First-principles data

TiBi (space group Pm-3m) was studied in OFR2, where its density of electronic states g(E) within roughly 0.2 eV on either side of the Fermi level equals 1.355 states/eV per atom and its mean Fermi velocity ⟨vF⟩ equals 3.367 10⁵ m/s. IrMn (space group P4/mmm) was studied in RPA@PBEsol (remark: doubtful: it includes the strain energy of another functional's geometry), where its formation energy from the elements equals -0.24 eV atom⁻¹. Cr2IrSbO8 (space group Cmmm) (+1.5% axial strain in the [001] direction) was studied in DFT (PBEsol), where its total magnetic moment per atom equals 0.33 μB per atom. InRh2Pu2 (space group P4/mbm) was studied in DFT (LDA), where its density of electronic states g(E) within roughly 0.2 eV on either side of the Fermi level equals 2.819 states/eV per atom, its electron spin polarization in an energy window around EF equals 80.94 % and its largest on-site spin moment equals 4.570 μ_B. Within hybrid DFT (HSE06), CrB-type MnB ((010) in-plane biaxial strain of +1.6%) is found to have a density of electronic states g(E) within roughly 0.2 eV on either side of the Fermi level of 0.259 states/eV per atom, an electron spin polarization in an energy window around EF of -2.43 % and a largest on-site spin moment of 2.691 μ_B. Within DFT (LDA), RhRu4Ni3 (space group P2/m) is found to have a V/N of 12.2 Å^3/atom. AgPdAu2 (space group Fm-3m) was studied in r2SCAN-L, where its density of electronic states g(E) within roughly 0.2 eV on either side of the Fermi level equals 0.284 states/eV per atom and its mean Fermi velocity ⟨vF⟩ equals 9.128 10⁵ m/s. Within DFT (LDA), Ga2CuTi (space group Cmcm) is found to have a V/N of 14.1 Å^3/atom. Within DFT (r2SCAN), Pb3SnMgTe5 (space group R3m) (-3% uniaxial strain along [11-20]) is found to have a unit cell dimension a of 4.554 Å, a unit cell dimension c of 56.39 Å, a density of 7.087 g cm⁻³, an average nearest-neighbor distance ⟨dNN⟩ of 3.070 Å, a distance from magnesium to the closest atom in its first coordination shell of 2.902 Å and a distance from Mg to its farthest first-shell neighbor of 3.739 Å. Within PET-OMat-S (machine-learned potential), Au2U (space group Cmmm) is found to have a V/N of 20.7 Å^3/atom. Experiment gives Au2U (P-3m1) a volume of 20.30 Å³/atom (diffraction). Within DFT (PBEsol), C8H6Se2 (space group P21/c) (remark: doubtful: it includes the strain energy of another functional's geometry) is found to have a formation energy from the elements of 0.14 eV atom⁻¹. CuPtCo5 (space group I4mm) was studied in DFT (PBEsol), where its density equals 11.58 g cm⁻³, its average nearest-neighbor distance ⟨dNN⟩ equals 2.453 Å, its unit cell dimension a equals 2.575 Å, its unit cell dimension c equals 23.94 Å and its average nearest-neighbor distance at the 12-coordinate Pt site equals 2.606 Å.